DFT results

formula; space group; system; method; remark; result; lab value
Sr3VAsO8; R3m; -; r2SCAN; -; "lowest Γ-point phonon frequency excluding acoustic modes (imaginary reported as negative) -56.34 cm⁻¹; relative permittivity εr (electronic contribution, averaged over directions) 3.373; orientationally averaged refractive index in the long-wavelength limit 1.837; birefringence (ne − no) 0.014"; -
monoclinic K2ThCu2S4; C2/m; +0.5% biaxial strain in the (100) plane; CAM-B3LYP+SOC; -; theoretical Eg 4.85 eV; unstrained K2ThCu2S4 (C2/m): band gap 2.17 eV (optical measurement)
C40 TaSi2; P6422; -; PBEsol; without LO-TO splitting; ω_max(Γ) 410 cm⁻¹; -
Lu2Si2O7; C2/m; at 16 GPa; r2SCAN; -; theoretical minimum direct band gap 5.305 eV; Lu2Si2O7 (C2/m) at ambient pressure: optical gap 7.15 eV (10 K, exciton peak in synchrotron VUV luminescence excitation)
hexagonal MnCuGa; P63/mmc; -; r2SCAN; -; magnetic moment 1.20 μB/atom; -
hexagonal MgPbS2; P63mc; -; SCAN+rVV10; -; heat of formation -1.06 eV/atom; -
TiPtSi; P-62m; -; PET-MAD-S 1.6 (machine-learned potential); -; heat of formation -1.02 eV/atom; -
GeSc2Te4; R3m; -; optB88-vdW; -; heat of formation -0.93 eV/atom; -
hexagonal TiP; P-6m2; -; PBEsol+DMFT; -; "largest local d moment surviving at long times in the paramagnet 0.290 Bohr magnetons; max. instantaneous d moment 1.602 Bohr magnetons; quasiparticle mass enhancement 1.277"; -
tetragonal Al5P2AsSb2; I-4m2; -; PBEsol; doubtful; ε(0) 12.1; -
trigonal Co2AlSi2; P-3m1; -; PBEsol; -; heat of formation -0.62 eV/atom; -
rhombohedral Mg4ZnS3Se2; R3m; -0.5% biaxial strain in the (0001) plane; r2SCAN; -; average volume per atom 23.3 A^3/atom; -